First-principles data

Q: What does LDA give for Co4SiGe3 in Pm?
A: The density of states within about 0.2 eV of the Fermi level is 0.795 states/eV per atom.

Task: estimate the LDA result for Fe2Co4InSi in R-3m.
Answer: net moment 1.33 μB per atom

As measured, Ca2GeO4 (Pnma) has a volume of 14.46 Å³/atom (295 K, diffraction).
Task: estimate the r2SCAN result for Ca2GeO4 in P21/c.
Answer: volume 14.2 Å³ per atom

Experimentally, GaTe0.5Se0.5 (alloy, monoclinic, C2/m) has a band gap of 1.8 eV (nanostructure, photoluminescence).
Q: What does HSE06@PBE give for Ga2TeSe in P3m1 (-2.4% biaxial strain in the (0001) plane)?
A: The calculated band gap is 1.15 eV.